BAl$_3$Sb$_4$ [R3m, no. 160], under 1 GPa / GGA-PBEsol (remark: without LO-TO splitting) / highest phonon wavenumber at q = 0 (without LO–TO splitting) 550 cm-1
B$_3$AlN$_2$As$_2$ [Cm, no. 8] / PET-OMat-S (machine-learned potential) (remark: without LO-TO splitting) / highest phonon wavenumber at q = 0 (without LO–TO splitting) 848 cm-1
Ba$_2$CrSbO$_6$ [Fm-3m, no. 225], +1.5% (111) biaxial strain, out-of-plane dimension fixed / GGA-PBEsol (remark: without LO-TO splitting) / highest phonon wavenumber at q = 0 (without LO–TO splitting) 685 cm-1
SrCaAg$_2$P$_2$ [P-3m1, no. 164] / GGA-PBEsol (remark: without LO-TO splitting) / highest phonon wavenumber at q = 0 (without LO–TO splitting) 263 cm-1
ScSn$_3$C$_3$N [Pm, no. 6], constrained to the GaSn$_3$C$_3$N lattice / r2SCAN meta-GGA (remark: without LO-TO splitting) / highest phonon wavenumber at q = 0 (without LO–TO splitting) 706 cm-1
ordered AlP$_{0.5}$Sb$_{0.5}$ [P3m1, no. 156], biaxially strained by +3% in the (0001) plane / PET-OMAD-S (machine-learned potential) (remark: without LO-TO splitting) / highest phonon wavenumber at q = 0 (without LO–TO splitting) 396 cm-1
RbBrF$_2$ [R-3m, no. 166], biaxially strained by -1.5% in the (0001) plane / r2SCAN meta-GGA (remark: without LO-TO splitting) / highest phonon wavenumber at q = 0 (without LO–TO splitting) 458 cm-1
SnSi$_5$C$_6$ [C222, no. 21] / PET-OMAD-S (machine-learned potential) (remark: without LO-TO splitting) / highest phonon wavenumber at q = 0 (without LO–TO splitting) 828 cm-1
AlB$_2$P$_3$ [P3m1, no. 156] / GGA-PBEsol (remark: without LO-TO splitting) / highest phonon wavenumber at q = 0 (without LO–TO splitting) 748 cm-1
Ni$_2$CuGa [P4/mmm, no. 123] / HSE06 hybrid DFT (remark: without LO-TO splitting) / highest phonon wavenumber at q = 0 (without LO–TO splitting) 270 cm-1
r-BN [R3m], +1% uniaxial strain along [11-20] / rev-vdW-DF2 (remark: without LO-TO splitting) / highest phonon wavenumber at q = 0 (without LO–TO splitting) 1328 cm-1 [observed: unstrained BN (rhombohedral, ABC stacking, R3m): highest zone-centre phonon = 1366 cm⁻¹ (powder, Raman spectroscopy)]
Ba$_4$BiTe$_2$Br [I4/mmm, no. 139], constrained to the Sr$_4$BiTe$_2$Br lattice / HSE06 hybrid DFT (remark: without LO-TO splitting) / highest phonon wavenumber at q = 0 (without LO–TO splitting) 141 cm-1
BaSrNi4 [Immm] / GGA-PBEsol (remark: without LO-TO splitting) / highest phonon wavenumber at q = 0 (without LO–TO splitting) 282 cm-1
MgCd$_2$Zn$_3$Te$_6$ [Cm, no. 8] / MACE-MPA-0+D3(BJ) (machine-learned potential) (remark: without LO-TO splitting) / highest phonon wavenumber at q = 0 (without LO–TO splitting) 258 cm-1
Ag$_5$Sn [R32, no. 155], biaxially strained by +1.2% in the (10-10) plane / r2SCAN meta-GGA (remark: without LO-TO splitting) / highest phonon wavenumber at q = 0 (without LO–TO splitting) 148 cm-1
Sr2LaRuO6 [P-1] / HSE06 hybrid DFT (remark: not the ground state; without LO-TO splitting) / highest phonon wavenumber at q = 0 (without LO–TO splitting) 749 cm-1
infinite-layer LaNiO$_2$, biaxially strained by -1.6% in the (001) plane / HSEsol (remark: doubtful; without LO-TO splitting) / highest phonon wavenumber at q = 0 (without LO–TO splitting) 625 cm-1
MgBi$_2$HfO$_6$ [R3, no. 146] / GGA-PBEsol (remark: without LO-TO splitting) / highest phonon wavenumber at q = 0 (without LO–TO splitting) 675 cm-1
Cs$_2$LiCdF$_6$ [I4/mmm, no. 139] / SevenNet-0 (machine-learned potential) (remark: without LO-TO splitting) / highest phonon wavenumber at q = 0 (without LO–TO splitting) 323 cm-1
YFe$_2$Ga$_2$C [P4/mmm, no. 123], biaxially strained by -3% in the (001) plane / GGA-PBEsol (remark: without LO-TO splitting) / highest phonon wavenumber at q = 0 (without LO–TO splitting) 676 cm-1
Mo$_2$Ru$_4$AgAl [R-3m, no. 166], uniaxial ε_[0001] = -3.6%, ε$_⊥$ = 0 / PET-OMat-S (machine-learned potential) (remark: without LO-TO splitting) / highest phonon wavenumber at q = 0 (without LO–TO splitting) 401 cm-1
LaRh2Zn4 [I4/mmm] / MACE-MPA-0 (machine-learned potential) (remark: without LO-TO splitting) / highest phonon wavenumber at q = 0 (without LO–TO splitting) 232 cm-1
BiMoN$_3$ [Cmcm, no. 63] / r2SCAN meta-GGA (remark: without LO-TO splitting) / highest phonon wavenumber at q = 0 (without LO–TO splitting) 893 cm-1
TaVAu$_6$ [Cmmm, no. 65] / SevenNet-0 (machine-learned potential) (remark: without LO-TO splitting) / highest phonon wavenumber at q = 0 (without LO–TO splitting) 148 cm-1
WMn$_2$Pt [P4/mmm, no. 123] / PET-OMat-S (machine-learned potential) (remark: without LO-TO splitting) / highest phonon wavenumber at q = 0 (without LO–TO splitting) 240 cm-1
AuGaTe$_2$ [I-42d, no. 122], constrained to the AuAlTe$_2$ lattice / rev-vdW-DF2 (remark: without LO-TO splitting) / highest phonon wavenumber at q = 0 (without LO–TO splitting) 184 cm-1
TiNb$_2$Pt [Ama2, no. 40] / GGA-PBEsol (remark: without LO-TO splitting) / highest phonon wavenumber at q = 0 (without LO–TO splitting) 336 cm-1
In2Au2Ag [P-3m1] / GGA-PBEsol (remark: without LO-TO splitting) / highest phonon wavenumber at q = 0 (without LO–TO splitting) 164 cm-1
wurtzite cadmium telluride / PET-OMat-S (machine-learned potential) (remark: without LO-TO splitting) / highest phonon wavenumber at q = 0 (without LO–TO splitting) 134 cm-1 [observed: CdTe (F-43m): highest zone-centre phonon = 141 cm⁻¹ (Raman scattering)]
gold(I) iodide [Cmme, no. 67] / r2SCAN+D3(BJ) (remark: without LO-TO splitting) / highest phonon wavenumber at q = 0 (without LO–TO splitting) 199 cm-1
HfZrMoAu [P4mm, no. 99] / GGA-PBEsol (remark: without LO-TO splitting) / highest phonon wavenumber at q = 0 (without LO–TO splitting) 220 cm-1
RuSn [Pm-3m, no. 221] / r2SCAN meta-GGA (remark: without LO-TO splitting) / highest phonon wavenumber at q = 0 (without LO–TO splitting) 163 cm-1